Calculated properties

In the lab, bulk Rh (Fm-3m) shows a band gap of 0 eV (a metal, no gap). When the (111) facet of Rh in Fm-3m (slab thickness = 6.5 Å) is calculated with r2SCAN, the calculated band gap is 0.00 eV.